DFT results

compound & space group & functional & result & observed \\
\hline
HfCrP & Pnma, #62 & r²SCAN & largest atomic magnetic moment 2.40 μ_B; volume magnetization μ0M 0.00 T; abs((N_↑ − N_↓)/(N_↑ + N_↓)) at EF 0.00 %; FM stabilisation energy against the most favourable competing order -170 meV per magnetic atom & - \\
Co2Sn3Te3 & R-3 & DD-r2SCANH with spin-orbit coupling & calculated electronic band gap 0.90 eV & - \\
Ba3Sb2P4 & P21/c, #14 & r²SCAN & volume per atom 30.8 Å^3/atom & - \\
W3Ni & P21/m, #11 & r²SCAN & ΔHf 0.02 eV/atom & - \\
CuAl2SbO6 & I41/amd, #141 & r2SCAN+rVV10 & density 5.09 g/cm3; energy relative to the most stable decomposition products 247 meV/atom; cohesive energy Ec 5.27 eV/atom & - \\
Mg3IrO6 & R-3, #148 & r²SCAN & volume per atom 10.8 Å^3/atom & - \\
MnThN3 & Pm-3m & PBEsol & shear elastic modulus 87 GPa; Young modulus 235 GPa & - \\
Ca4C3 & I-4m2, #119 & r²SCAN & ΔHf 0.07 eV/atom & - \\
SrCoMnN2 & Pc, #7 & r²SCAN & volume per atom 13.1 Å^3/atom & - \\
Co2MnO3 & Cmc21, #36 & r2SCAN+U & total magnetic moment per atom 0.00 μB/atom & - \\
La2Be2GeSi & P63mc & r²SCAN & volume per atom 20.7 Å^3/atom & - \\
LaLuTe3 & Cmcm, #63 & r2SCAN+rVV10 & volume per atom 32.6 Å^3/atom & - \\
KNaMoO2F4 & P4/nmm, #129 & HSE06 with spin-orbit coupling & difference between the direct and fundamental band gaps (HSE06+SOC) 0.00 eV; SOC-induced band gap narrowing (HSE06) 0.00 eV & - \\
PbIn2Te4 & P4/nbm, #125 & r2SCAN+rVV10 & total magnetic moment per atom 0.00 μB/atom & - \\
Tb2Fe2Si2C & C2/m, #12 & r²SCAN & ΔHf -0.63 eV/atom & - \\
CuFeO2 & I41/amd, #141 & r2SCAN+U & largest atomic magnetic moment 3.92 μ_B; volume magnetization μ0M 0.00 T; FM stabilisation energy against the most favourable competing order -124 meV per magnetic atom & CuFeO2 (delafossite, rhombohedral, R-3m): saturation moment per atom 1.25 μB (powder, in a saturating field, 8 K, pulsed-field magnetization); CuFeO2 (R-3m): ordered moment 4.4 μB (for Fe, by neutron diffraction) \\